DFT results

| Crystal | Space group | Case | Functional | Remark | Result | experimental value |
|---|---|---|---|---|---|---|
| magnesium sulfide | P6$_{3}$mc | - | r2SCAN | without LO-TO splitting | highest Γ-point phonon frequency 402 cm^-1 | MgS (Fm-3m): highest zone-centre phonon 240 cm⁻¹ (infrared spectroscopy) |
| Sn2Pb3Si3 | R3m | - | PBE | - | D(E) averaged from about 0.2 eV below to about 0.2 eV above E$_{F}$ 0.414 states/eV per atom | - |
| PdPt3 | R-3m | - | SCAN | - | D(E) averaged from about 0.2 eV below to about 0.2 eV above E$_{F}$ 1.642 states/eV per atom; Fermi-surface average of v$_{F}$ 3.958 10⁵ m/s | - |
| In$_{3}$AlSb$_{3}$As | Pm | +1.2% [010] uniaxial strain | PBE | - | calculated E$_{g}$ 0.00 eV | - |
| Ba2AgSb | Fm-3m | +3% biaxial strain in the (001) plane | TPSS | without LO-TO splitting | highest Γ-point phonon frequency 85 cm^-1 | - |
| Sn$_{3}$GeSi$_{8}$ | Cm | +1% [010] uniaxial strain | RPBE | doubtful: the gap is so narrow that the bands may be crossed or inverted | calculated min. direct gap 0.019 eV | - |
| Ga2AsBi | P-4m2 | - | PBE+D3(BJ) | doubtful: the cell is unstable against strain in DFT | shear modulus (VRH average) 24.54 GPa; Young's modulus E in the Hill approximation 63.34 GPa; C11 85.83 GPa; C12 28.35 GPa; C13 36.81 GPa; C33 78.29 GPa | - |
| PbZnSSe | Pmm2 | - | MS2 | doubtful: it includes the strain energy of another functional's geometry | formation energy per atom -0.37 eV per atom | - |
| Fe9CoPt2 | P2/m | - | r2SCAN | - | net magnetization 2.35 Bohr magnetons per atom | - |
| CoTi$_{2}$O$_{4}$ | Fd$\bar{3}$m | - | r2SCAN | - | cell volume per atom 10.8 Å³/atom | - |
| face-centered cubic cobalt | - | - | PBE | - | density 8.915 g/cm3; ⟨d$_{NN}$⟩ 2.495 Å; unit-cell parameter a 3.528 Å; mean Co-site bond distance (CN = 12) 2.495 Å | density 8.7 g/cm³ (β, fcc (A1), 291 K), a = 3.55 Å (β, fcc) |
| α-gallium oxide | R$\bar{3}$c | +2% [0001] uniaxial strain, lateral dimensions fixed | LDA | - | conduction-band effective mass 0.22 m_0 | Ga2O3 (alpha (corundum, rhombohedral), R-3c): electron mass 0.316 m_e (film, along c, infrared ellipsometry) |